First-principles data

At the PBEsol level, Ba2NbSnO6 (P4/mmm) shows a ΔE$_f$ of -2.61 eV atom⁻¹.
At the PET-OMAD-S (machine-learned potential) level, orthorhombic TiRh$_2$ (Cmmm, No. 65) (-0.5% biaxial strain in the (001) plane) shows an atomic volume of 13.9 Å^3/atom.
At the PET-MAD-S 1.6 (machine-learned potential) level, hexagonal AlZnSn (P6$_3$mc, No. 186) (remark: without LO-TO splitting) shows an ω$_{max}$(Γ) of 227 cm⁻¹.
According to MACE-MPA-0 (machine-learned potential), tetragonal FeCd$_2$Ag (P4/mmm, No. 123) has a ΔE$_f$ of 0.16 eV atom⁻¹.
At the OFR2 level, trigonal BaSc$_3$Al$_8$ (P3m1, No. 156) shows a density of electronic states g(E) within roughly 0.4 eV on either side of the Fermi level of 0.576 states/eV per atom.
According to LDA, tetragonal Li$_3$NbO$_4$ (I4/mmm, No. 139) (+1.5% biaxial strain in the (110) plane) has an atomic volume of 8.7 Å^3/atom. Measurements on unstrained Li3NbO4 (C2/m) find a volume of 9.39 Å³/atom (20 K, diffraction).
According to PBEsol, LiCdSeI (R3m) has a static relative permittivity of 7.6.
According to HSE06, trigonal YScAlN$_3$ (P3m1, No. 156) has a calculated VBM–CBM gap of 1.34 eV.
At the PBEsol level, rhombohedral La$_2$NiGa (R3m, No. 160) shows a C$_{13}$ of 20.84 GPa, a C$_{33}$ of 27.30 GPa, a C$_{44}$ of 33.13 GPa, a polarization-averaged intraband plasma energy of 3.565 eV, a ħω_p,ab of 3.518 eV and a c-axis Drude plasma frequency of 3.656 eV.
According to DD-PBE0, rhombohedral CaAgSeI (R$\bar{3}$m, No. 166) has a calculated VBM–CBM gap of 2.84 eV.
At the LDA level, SrCdO2 (Pnma, #62) (remark: doubtful: it includes the strain energy of another functional's geometry) shows a ΔE$_f$ of -2.22 eV atom⁻¹.
At the LDA level, rock-salt HgO (remark: doubtful: it includes the strain energy of another functional's geometry) shows a relative energy vs. the P3221 polymorph of 135.0 meV atom⁻¹.